Calculated properties

PBEsol+D3 run on LiCa3SbO6 (R-3c), Na substituting for Ca, 1 in 12 finished: calculated largest spacing between adjacent energy levels near the Fermi level = 3.551 eV, calculated energy gap between occupied and unoccupied states = 0.000 eV
optB86b-vdW run on SrCaNF (R3m, rhombohedral) (remark: doubtful: it includes the strain energy of another functional's geometry) finished: ΔHf = -2.1 eV/atom
PBEsol run on La2NSeF (C2/m), (110) surface, 11.4 Å film finished: surface energy σ = 0.9 J/m^2
r2SCAN+D3(BJ)-ATM run on stannite-type copper cadmium tin selenide finished: calculated largest spacing between adjacent energy levels near the Fermi level = 0.575 eV, calculated energy gap between occupied and unoccupied states = 0.000 eV; vs experiment: band gap 0.96 eV
optB88-vdW run on LaIrPtGa2 (Cmme, orthorhombic), Ge_Ga (5-fold site), 1 of 12 replaced (remark: doubtful: it includes the strain energy of another functional's geometry) finished: substitutional energy = 0.0 eV
r2SCAN+D3(BJ) run on ordered ZrSnS2.5Se1.5 (P3m1, trigonal), P_S (site 4 of 5), 1 of 20 replaced finished: total spin magnetic moment of the cell = 1 μ_B, max. atomic spin moment ms = 0.389 μ_B
PET-OMat-S (machine-learned potential) run on ordered Sr1.5Ca0.5Zn (P4/mmm, tetragonal) (remark: without LO-TO splitting) finished: top zone-centre optical mode = 126 cm⁻¹
MACE-MPA-0 (machine-learned potential) run on Ir4Rh4Zn4AlIn3 (P-43m) finished: Hill-averaged shear modulus GH = 68.86 GPa, E_Hill = 182.1 GPa, elastic stiffness c11 = 223.3 GPa, elastic stiffness c12 = 144.0 GPa, elastic stiffness c44 = 99.64 GPa, highest zone-center phonon frequency of the computed cell = 250.3 cm⁻¹
r2SCAN+D3(BJ)-ATM run on ZnIn2TiO6 (R3, rhombohedral), neutral V_O (3-fold site), 40-atom cell, μi = μi(pure element) finished: formation energy E_f = 4.9 eV
HSE06 run on Ta4CoSi(101) surface (P4/mcc, tetragonal), 7.7 Å slab finished: work function Φ = 4.3 eV
PBEsol run on MgZnSn (Cmc2_1, orthorhombic), Ga_Zn, 1 of 8 replaced (remark: doubtful: it relaxed to a cell whose proportions differ from the given one's by over 8%) finished: mean density of states in a window of roughly ±0.4 eV centred on EF = 0.297 states/eV per atom
r²SCAN run on molybdenum monophosphide (I4_1md, tetragonal) finished: mean atomic volume = 14 Å³/atom; vs experiment: MoP (P-6m2): volume 14.35 Å³/atom (diffraction)